Simulation summary

## GaMg2CuTe4 (I-42m)
r²SCAN+rVV10 results
total magnetic moment per atom: 0.00 μ_B/atom

## Ag2CaGe2 (I4/mmm)
PBEsol results
E_f: -0.35 eV atom⁻¹

## Ag5YSr2S6 (C2/m)
r2SCAN results
bulk elastic modulus: 62 GPa

## Ag2NdSi2 (I4/mmm)
linear response in r²SCAN results
electron-phonon mass enhancement parameter λ at the r2SCAN level, after any spin-orbit coupling correction: 0.22

## Cu9Mg2Ca (P63/mmc)
r2SCAN results
mean imaginary relative permittivity ε″ due to interband transitions in the 800–2500 nm range: 49.2
average C_abs/V of a small sphere in water (λ = 700–1350 nm): 1.9 μm² per μm³
average C_abs/V of a small sphere in water (λ = 400–700 nm): 23.0 μm² per μm³

## YInO3 (P63cm)
AMSET without the carriers' screening of phonons (r²SCAN's bands fitted to HSE06's, with spin-orbit coupling) results
AMSET-calculated electron mobility μe at 900 K: 10 cm²/(V s)
AMSET-calculated power factor (PF) at 900 K, maximised over electron concentration: 2.5 μW/(cm K²)
thermoelectric power from AMSET for 10¹⁹ electrons/cm³ at 900 K: -303 μV/K
peak n-type ZT at 900 K with an assumed lattice thermal conductivity: 0.19
AMSET electron mobility along the second-best axis at 900 K: 10 cm²/(V s)
inverse electron lifetime due to polar phonons in the impurity-free crystal at 900 K: 396.6 per ps

## Ru2YO6(0001) slab (P-31m)
r2SCAN results
remark: may be polar
surface energy σ: 1.37 J/m2

## wolframite-type ScTaO4 (P2/c)
r2SCAN results
computed Kane parameter Ep for the transition across the lowest direct bandgap: 0.33 eV

## Zr3GeO8 (I-42m)
HSE06 results
E_f: -3.12 eV atom⁻¹

## 15R-zinc sulfide
Boltzmann equation in r²SCAN+rVV10 results
proportion of κL due to wave-like phonon tunnelling at 300 K (Boltzmann equation, r2SCAN): 1.00 %
lattice thermal conductivity anisotropy ratio κ_max/κ_min at 300 K (BTE, r2SCAN): 1.01
smallest principal value of the lattice thermal conductivity tensor at 300 K from the Boltzmann transport equation with r²SCAN: 34.62 W/m-K
mean phonon Γ/ω at 300 K (r2SCAN BTE): 1.60 %
r2SCAN BTE lattice thermal conductivity at 300 K, averaged over x, y and z: 34.69 W/m-K
measured: ZnS (phase not stated): thermal conductivity 27 W/(m K) (grade ZnS(m))

## trirutile zinc tantalate
r²SCAN+rVV10 results
atomic volume: 11.4 Å^3/atom
measured: ZnTa2O6 (Pbcn): volume 11.32 Å³/atom (diffraction)

## Mg2SrP2 (P-3m1)
r²SCAN+rVV10 results
atomic volume: 23.0 Å^3/atom